First-principles data

crystal & symmetry & case & theory & remark & result & experimental value \\
\hline
hexagonal Mg₄RhPdGe₂ (magnesium rhodium palladium germanide) & P6̄m2, No. 187 & - & PET-OMat-S (machine-learned potential) & - & cell volume per atom 17.9 A^3/atom & - \\
tetragonal intermetallic Sc₅AgAu₄ & P4/mmm, No. 123 & - & PET-OMat-S (machine-learned potential) & - & ΔHf -0.71 eV per atom & - \\
trigonal LaAuZnAs₂ (lanthanum gold zinc arsenide) & P3m1, No. 156 & - & HSEsol & - & calculated E_gap 0.00 eV & - \\
orthorhombic Ru₆Cd₅P (ruthenium cadmium phosphide) & Immm, No. 71 & at 20 GPa & r2SCAN & - & a 4.266 Å; b lattice parameter 6.402 Å; c-axis length 12.68 Å; D_calc 11.50 g/cm3; mean nearest-neighbour distance 2.499 Å; minimum first-shell coordination distance d_min of Cd 2.592 Å & - \\
tetragonal intermetallic Ag₃In₂Sn₂ & I4mm, No. 107 & +2% biaxial strain in the (001) plane, other dimensions held & PBEsol & - & mean nearest-neighbour distance 3.002 Å; minimum first-shell coordination distance d_min of Ag 2.838 Å; longest Ag–X distance (X = first-shell neighbor) 3.638 Å & - \\
CsNa2Bi & Fm-3m & - & PBEsol & - & D_calc 4.805 g/cm3; mean nearest-neighbour distance 3.518 Å; a 8.124 Å; ⟨d⟩ from the Bi site to its 8 NNs 3.518 Å & - \\
hexagonal intermetallic LaCu₂Ga & P6₃/mmc, No. 194 & - & PBEsol & - & cell volume per atom 18.9 A^3/atom & - \\
C2H9N4O4As & Cc & - & rVV10 & - & calculated lowest direct band-gap energy E_dir 4.496 eV & - \\
orthorhombic intermetallic Co₂PtNi₄ & Imm2, No. 44 & - & EAM (force field) & - & Voigt–Reuss–Hill shear modulus 67.93 GPa; Young's modulus (Voigt–Reuss–Hill average) 181.6 GPa; ν_VRH 0.337; aggregate compressional wave velocity VP 4.918 km/s; polycrystalline shear wave velocity 2.439 km/s; Debye temperature (elastic) 362.3 K & - \\
rhombohedral Hg₂Cd₅S₄Se₃ & R3m, No. 160 & - & PET-OMAD-S (machine-learned potential) & without LO-TO splitting & highest-frequency Γ mode without LO–TO splitting 282 1/cm & - \\
orthorhombic carbon bisulfide & Pnma, No. 62 & - & LDA & without LO-TO splitting & highest-frequency Γ mode without LO–TO splitting 1558 1/cm & CS2 (Cmce): highest zone-centre phonon 1530 cm⁻¹ (ATR infrared) \\
hexagonal Cu₂NCl & P6̄m2, No. 187 & - & rev-vdW-DF2 & - & cell volume per atom 15.8 A^3/atom & - \\